At the HSEsol level, BaAs₂P (001) (space group C2/m) (thickness t = 9.0 Å) shows a VBM depth below vacuum of 2.6 eV.

At the r2SCAN meta-GGA level, the Ir_{Ru} defect in Nb₆RuIn (space group Pm3̄) (sublattice concentration 1/4) shows a density of states within about 0.4 eV of the Fermi energy of 0.761 states/eV per atom.

In experiments on Nb2O5 (C2/c), a = 12.73 Å (crystal structure determination, on the paper's own axes). At the r2SCAN meta-GGA level, B-Nb₂O₅ (space group C2/c) shows a lattice parameter a of 12.80 angstrom, a length of lattice vector b of 4.892 angstrom and a unit-cell edge length c of 5.575 angstrom.

At the HISS level, Ta2RuRhGaAl (space group Amm2) shows a density of states within about 0.4 eV of the Fermi energy of 0.306 states/eV per atom and a formation energy referenced to the P6̄m2 phases of Ta₂Rh₂GaAl and Ta₂Ru₂GaAl of -19.98 meV per atom.